Computed values

crystal, symmetry, case, theory, polycrystalline longitudinal sound velocity [km s⁻¹], isotropic aggregate VS [km s⁻¹], Debye temperature from elastic constants [K], experiment
A15 Nb₃Ir, -, -, PET-OMAD-S (machine-learned potential), 5.227, 2.700, 352.0, "Debye temperature 409 K (polycrystal, calorimetric, low-temperature specific heat)"
face-centered cubic Pd, -, external pressure of 8 GPa, PET-OMAD-S (machine-learned potential), 4.773, 1.846, 258.4, "Pd (Fm-3m) at ambient pressure: transverse speed of sound 1932 m/s (polycrystal, 293 K); Pd (fcc, Fm-3m) at ambient pressure: longitudinal speed of sound 4540 m/s (293 K), Debye temperature 274 K"
RuSe2, Pa-3, at 4.5 GPa, PET-OMAD-S (machine-learned potential), 6.040, 3.551, 458.0, -
Al4 N1 P3, P-43m, -, PET-OMAD-S (machine-learned potential), 8.163, 4.506, 577.0, -
rock-salt SrSe, Fm-3m, -, PBEsol, 4.268, 2.511, 267.1, -
zinc-blende ZnSe, -, under biaxial strain of +1.5% in the (001) plane, PBEsol, 4.352, 2.319, 273.0, "unstrained ZnSe (F-43m): longitudinal speed of sound 4.37 km/s, transverse speed of sound 2.46 km/s, Debye temperature 273 K"
B1 RbCl, -, -, PBEsol, 3.119, 1.712, 173.7, "longitudinal speed of sound 3.07 km/s (rock salt, 300 K, Hill average of single-crystal elastic constants, ultrasonic pulse), transverse speed of sound 1.658 km/s (rock salt, 298 K, Hill average of single-crystal elastic constants, ultrasonic pulse), Debye temperature 165 K"
Ag1 Mo3, Pm-3m, -, PET-OMAD-S (machine-learned potential), 5.623, 2.740, 368.6, -